DFT results

compound	space group	system	theory	remark	result	measured
Co2NiMgN	P4/mmm, No. 123	-	DFT (r2SCAN)	-	net magnetization 0.64 μB/atom	-
SrTiO3	P2_1/m, No. 11	-	CAM-B3LYP	-	calculated band-gap energy 8.87 eV	SrTiO3 (Pm-3m): band gap 3.2 eV (298 K)
Rh2AlB2	I4/mmm	-	r²SCAN+D3(BJ)-ATM	-	ρλ product along [001] 31.42 10⁻¹⁶ Ω m²	-
Lu3HfPd4	Cm	-	DFT (r2SCAN)	-	lowest ω_opt(Γ) (< 0 if imaginary) 30.12 cm^-1	-
ZrRu2Zn	P4/mmm, No. 123	-	SevenNet-0 (machine-learned potential)	without LO-TO splitting	highest optical phonon frequency at Γ 191 cm^-1	-
BaMgO2	P3_121, No. 152	-	DFT (LDA)	-	calculated smallest valence-to-conduction band gap at the same k-point 3.339 eV	-
ScZn3	P6_3/mmc, No. 194	-	DFT-PBEsol	-	room-temperature resistivity 22.3 uOhm cm	-
Y2S2Te	Immm	-	hybrid DFT (HSE06)	-	calculated band-gap energy 2.64 eV	-
Cd5Hg3S8	P3m1, No. 156	-3% biaxial strain in the (0001) plane, other dimensions held	DFT (r2SCAN)	-	lowest ω_opt(Γ) (< 0 if imaginary) 12.70 cm^-1	-
AgAuBi2O4	C2/m, No. 12	-	hybrid DFT (HSE06)	-	bulk modulus 45 GPa	-
Mo3N	P-6m2, No. 187	-	hybrid DFT (HSE06)	without LO-TO splitting	highest optical phonon frequency at Γ 590 cm^-1	-
Y4In2O9	Cm	-	DFT (r2SCAN)	doubtful: the cell and its end members may not have kept one structure	ΔE_mix vs. C2/m Y2O3 and C2/m In2O3 35.42 meV per atom	-
MgInAlSeS3	P1	-	optB88-vdW	doubtful: it includes the strain energy of another functional's geometry	ΔE_mix vs. I-4 MgInAlSe4 and I-4 MgInAlS4 2.612 meV per atom	-
TaVTi4Ga2	I4/mmm, No. 139	-	DFT-PBEsol	-	bulk modulus 140 GPa	-
YCuS2	P3m1	-	hybrid DFT (HSE06)	-	calculated density 4.369 g/cm^3; mean nearest-neighbor separation 2.422 Å; a-axis lattice constant 3.928 Å; unit cell dimension c 6.159 Å; S-site bond distance averaged over the first neighbor shell 2.380 Å	-
BClBrI	P2_1/m, No. 11	at 1 GPa	HSE06+D3	-	lowest ω_opt(Γ) (< 0 if imaginary) 23.19 cm^-1	-
BaAuZnGe2	I4mm, No. 107	-	MACE-MPA-0 (machine-learned potential)	without LO-TO splitting	highest optical phonon frequency at Γ 153 cm^-1	-
MgYCuGa	F-43m, No. 216	-	DFT (r2SCAN)	-	density of states within about 0.2 eV of the Fermi energy 0.317 states/eV per atom; mean carrier speed at the Fermi energy 7.971 10⁵ m/s; polarization-averaged intraband plasma energy 5.438 eV; directionally averaged resistivity–mean free path product 14.06 10⁻¹⁶ Ω m²	-
VGe2	I4/mmm, No. 139	-	DFT (r2SCAN)	-	mean atomic volume 14.5 Å³ per atom	-
Ti2TaRh	P4/mmm, No. 123	-	WC	-	density of states within about 0.2 eV of the Fermi energy 0.951 states/eV per atom; mean carrier speed at the Fermi energy 3.355 10⁵ m/s	-
hexagonal MoP	-	-	MACE-MPA-0 (machine-learned potential)	without LO-TO splitting	highest optical phonon frequency at Γ 229 cm^-1	highest zone-centre phonon 409 cm⁻¹ (single crystal, Raman at room temperature)
Pb2ZnO2I2	C2/m, No. 12	-	rVV10	-	mean atomic volume 25.0 Å³ per atom	-
BaTiAs2	P6_3/mmc, No. 194	+3.6% biaxial strain in the (0001) plane	TM	-	mean atomic volume 24.9 Å³ per atom	-
In2GaAlP3Sb	Cm	+1% biaxial strain in the (001) plane	PET-OMAD-S (machine-learned potential)	-	mean atomic volume 24.9 Å³ per atom	-
Ba2OPo	P4/nmm, No. 129	-	hybrid DFT (HSE06)	-	calculated smallest valence-to-conduction band gap at the same k-point 2.430 eV; hole effective mass (harmonic mean over directions) 0.456 m_e; shear modulus (VRH average) 16.25 GPa; Young's modulus (Voigt–Reuss–Hill average) 42.24 GPa; c11 59.07 GPa; c12 43.88 GPa	-
AgZnInSeS2	P1, No. 1	-	r²SCANh	-	ΔE_mix vs. Cm AgZnInS3 and Cm AgZnInSe3 3.813 meV per atom	-
Ti4AsInN2	P-6m2	on the lattice of Ti4AuInN2	optB88-vdW	-	density of states within about 0.2 eV of the Fermi energy 0.644 states/eV per atom	-
Pb2Ge3	C2/m, No. 12	-	SOGGA	doubtful: it includes the strain energy of another functional's geometry	formation enthalpy 0.25 eV per atom	-
Mg2Si2PSb3	C2	-	DFT (LDA)	-	hole effective mass (harmonic mean over directions) 0.199 m_e	-
Eu2O2Se	P-3m1, No. 164	-1% uniaxial strain along [11-20]	DFT (r2SCAN)	-	density of states within about 0.2 eV of the Fermi energy 0.858 states/eV per atom; degree of spin polarisation around EF 93.64 %; max. atomic spin moment ms 6.147 μB; strain energy per atom 0.658 meV per atom; applied uniaxial stress (σ > 0 for tension) -1.120 GPa	-
rhombohedral LaCuO3	-	+2.4% uniaxial strain along [0001]	PET-OMat-S (machine-learned potential)	-	strain energy per atom 3.655 meV per atom; applied uniaxial stress (σ > 0 for tension) 4.079 GPa	-
Ir2CuZn	P4mm	-0.75% uniaxial strain along [100]	vdW-DF2	-	density of states within about 0.2 eV of the Fermi energy 0.867 states/eV per atom; mean carrier speed at the Fermi energy 3.178 10⁵ m/s; strain energy per atom 0.452 meV per atom; applied uniaxial stress (σ > 0 for tension) -1.428 GPa	-